{"formula": "IrCuAg", "sg": "P4/nmm", "xc": "r2SCAN meta-GGA", "first-neighbor distance r(Ir–Cu) [Å]": 2.64, "closest Ir–Ir contact distance [Å]": 2.64, "first-neighbor distance r(Cu–Ag) [Å]": 2.72}
{"formula": "ThAl2", "sg": "Fd-3m", "experiment": "ThAl2 (P6/mmm): formation enthalpy -140 kJ/mol (298 K, direct synthesis calorimetry)", "xc": "r2SCAN meta-GGA", "enthalpy of formation [eV per atom]": -0.44}
{"formula": "Y₂Ag₃Au₂", "sg": "Cmmm", "xc": "r2SCAN meta-GGA", "ρ × λ (worst axis) [×10⁻¹⁶ Ω m²]": 19.2}
{"formula": "Cs₂LiFe(CN)₆", "sg": "Fm3̄m", "xc": "r2SCAN meta-GGA", "highest NQR transition frequency for N [MHz]": 3.18}
{"formula": "Cs2NaAlSb2", "sg": "Ibam", "xc": "r2SCAN+rVV10", "pressure coefficient of the band gap dE_g/dP [meV/GPa]": 20.2, "theoretical slope of E_g versus the natural logarithm of volume [eV]": -0.39, "theoretical rate of change of the minimum vertical gap with the natural logarithm of volume [eV]": -0.35, "bulk modulus B [GPa]": 19.3}
{"formula": "Au₃NbSe₄", "sg": "P4̄3m", "xc": "r2SCAN+rVV10", "pressure coefficient of the band gap dE_g/dP [meV/GPa]": 61.4, "theoretical slope of E_g versus the natural logarithm of volume [eV]": -2.21, "theoretical rate of change of the minimum vertical gap with the natural logarithm of volume [eV]": 1.31, "bulk modulus B [GPa]": 35.9}
{"formula": "ScZr₂Sn", "sg": "P4/mmm", "xc": "r2SCAN meta-GGA", "Sn 5p orbital occupancy per atom": 3.2, "centroid of the occupied Sn 5p PDOS (E_F = 0) [eV]": -2.89}
{"formula": "beta-KCeF₄", "xc": "r2SCAN+U", "bulk modulus B [GPa]": 62}
{"formula": "Y₂PtCu₃Al₄", "sg": "P4̄m2", "xc": "r2SCAN meta-GGA", "ε_2^inter(3 eV)": 8.1, "ε_2^inter(5 eV)": 8.1}
{"formula": "Y₄TiO₄Se₄", "sg": "C2/m", "xc": "r2SCAN meta-GGA", "electron effective mass along b [m_0]": 0.22, "m_e* at 10° from the (100) plane normal [m_0]": 2.2, "conduction-band effective mass at 10° from the c axis [m_0]": 18}
{"formula": "Ba₃ZnGe₂O₈", "sg": "P3̄m1", "xc": "r2SCAN meta-GGA", "modulus of the germanium nuclear quadrupole coupling e²Qq/h [MHz]": 34.0, "highest NQR transition frequency for Ge [MHz]": 5.66}
{"formula": "LiLa2TcO6", "sg": "P21/c", "xc": "HSE06 hybrid DFT", "theoretical electronic band gap [eV]": 1.46}